According to PBE, zinc-blende CdS (space group F-43m) (+1% biaxial strain in the (001) plane) has an elastic strain energy of 0.754 meV/atom and an average in-plane stress (σxx + σyy)/2 (tensile > 0) of 0.462 GPa.

According to PBE, MoO6W (space group P4/mmm) (at 3 GPa) has an a of 5.388 Å, a lattice parameter c of 3.810 Å, a density of 5.642 g cm⁻³, a mean nearest-neighbor separation of 1.902 Å, a shortest W–X distance (X in the first shell) of 1.905 Å and a longest W bond length in the first coordination shell of 1.910 Å.

At the PET-MAD-S 1.6 (machine-learned potential) level, Ba2O8P2Sr (space group R-3m) shows a volume of 14.1 Å3/atom.

At the SevenNet-l3i5 (machine-learned potential) level, thallium tellurite (space group C2/m) shows a formation enthalpy of -0.89 eV atom⁻¹.

According to PBEsol, lanthanum lutetium oxide (space group P2_1/m) (+2% biaxial strain in the (001) plane) has a volume of 14.2 Å3/atom.

At the PBEsol level, AgHg2GaS4 (space group Pmn21) shows a conduction-band effective mass of 0.06 m_0.

According to r2SCAN, Ag2AuIn2 (space group Aea2) (at 2 GPa) (remark: doubtful) has an electronic density of states near the Fermi level (within about 0.2 eV) of 0.361 states/eV per atom.

At the r2SCAN level, As3Cu8Sb (space group Amm2) shows a formation enthalpy of 0.02 eV atom⁻¹.

At the PET-OMAD-S (machine-learned potential) level, Cd2Hg3ZnTe6 (space group P3m1) (P3m1 order with 30% unlike pairs) shows a formation enthalpy of -0.25 eV atom⁻¹.

At the LDA level, SeTe (space group P3_221) shows a volume of 26.8 Å3/atom.

According to r2SCAN, AgBiCuNi (space group F-43m) (on the lattice of AgCuNiSn) has a magnetic moment of 0.00 μB/atom.

At the MACE-MPA-0 (machine-learned potential) level, BiSbSr4 (space group Cmmm) shows a volume of 38.6 Å3/atom.

According to HSE06@PBE, zinc metastannate (space group C2/m) has a calculated electronic band gap of 3.21 eV. As measured, ZnSnO3 (R-3) has an optical gap of 3.7 eV (at an unstated temperature, by optical absorption).

At the PET-OMat-S (machine-learned potential) level, AlCo2Ga (space group P4/mmm) (+3% uniaxial strain along [110]) shows a lowest optical phonon frequency at Γ (imaginary shown as negative) of 168.6 cm⁻¹.

According to rev-vdW-DF2, SeTeV (space group P-6m2) (-3.6% biaxial strain in the (0001) plane) has an electronic density of states near the Fermi level (within about 0.2 eV) of 0.707 states/eV per atom, a spin polarization around the Fermi energy of -24.92 %, a maximum local spin moment of 0.767 μB, an elastic strain energy of 19.63 meV/atom and an average in-plane stress (σxx + σyy)/2 (tensile > 0) of -4.182 GPa.

According to PBEsol+D3, aluminum arsenide (+2.25% biaxial strain in the (001) plane) has a volume of 23.1 Å3/atom. In experiments on unstrained AlAs (F-43m), the volume is 22.67 Å³/atom (diffraction).

At the PBEsol level, galena (lead(II) sulfide) (space group Fm-3m) shows a density of 7.733 g cm⁻³, a mean nearest-neighbor separation of 2.951 Å, an a of 5.901 Å and a ⟨dNN⟩ (Pb site, 6-fold coordination) of 2.951 Å. In the lab, it shows a density of 7.6 g/cm³ (galena) and a = 5.936 Å (cubic, 299 K).

According to PET-OMAD-S (machine-learned potential), C2SiTi (space group P6_3mc) (remark: without LO-TO splitting) has a top zone-centre optical mode of 792 cm⁻¹.

At the vdW-DF2 level, MnNiO6Ti2 (space group R3) (remark: not the ground state) shows a calculated electronic band gap of 0.23 eV.

At the PET-OMat-S (machine-learned potential) level, Cd6S3SeTe2 (space group P3m1) shows an elastic constant C44 of 7.33 GPa.

According to PBE, AlLiO6Ti2 (space group Pmm2) (remark: doubtful) has a harmonic mean of the directional hole effective masses of 3.517 m_0.

At the PBE level, HfO8Sn3 (space group Cmmm) (-1.5% biaxial strain in the (001) plane) shows a longest Sn bond length in the first coordination shell of 2.100 Å and an out-of-plane strain normal to (001) of 1.090 %.

At the PBEsol level, rock-salt rubidium chloride shows a calculated electronic band gap of 4.89 eV. In experiments on RbCl (Fm-3m), the band gap is 8.3 eV.

At the WC level, Sn5Ge7Si4 (space group P3m1) (+4.5% shear strain between [1-100] and [11-20]) shows a calculated electronic band gap of 0.00 eV.

At the PBEsol level, Ni6GeSi2 (space group P31m) (on the lattice of Pd6GeSi2) shows a calculated electronic band gap of 0.00 eV.

At the PBE level, BaCaO6Ti2 (space group Pmm2) shows an a of 3.881 Å, a b-axis length of 7.778 Å, a lattice parameter c of 4.296 Å, a density of 4.727 g cm⁻³ and a mean nearest-neighbor separation of 2.021 Å.

According to PBEsol, CoFeN2 (space group P-4m2) (+1.6% biaxial strain in the (001) plane) has an a of 3.004 Å, a lattice parameter c of 4.119 Å, a density of 6.378 g cm⁻³, a mean nearest-neighbor separation of 1.814 Å, a shortest Fe–X distance (X in the first shell) of 1.807 Å and a longest Fe bond length in the first coordination shell of 1.807 Å.

At the r²SCAN+rVV10 level, MoS2Te2W (space group P-6m2) (at 4 GPa) (remark: without LO-TO splitting) shows a top zone-centre optical mode of 416 cm⁻¹.

At the rev-vdW-DF2 level, PtS4V (space group P-3m1) shows an electronic density of states near the Fermi level (within about 0.2 eV) of 0.355 states/eV per atom, a spin polarization around the Fermi energy of 68.42 % and a maximum local spin moment of 1.116 μB.

According to rSCAN, ReSe4Sn (space group P2/m) has a magnetic moment of 0.23 μB/atom.

At the PBEsol level, L21 AgAuZn2 (+0.8% biaxial strain in the (001) plane) shows an electronic density of states near the Fermi level (within about 0.2 eV) of 0.234 states/eV per atom, a Fermi velocity averaged over the Fermi surface of 14.31 10⁵ m/s and an average in-plane stress (σxx + σyy)/2 (tensile > 0) of -0.620 GPa.

According to PBE, rock-salt silver chloride (space group Fm-3m) has a calculated electronic band gap of 0.92 eV. Experiment gives it a band gap of 3.2 eV (indirect).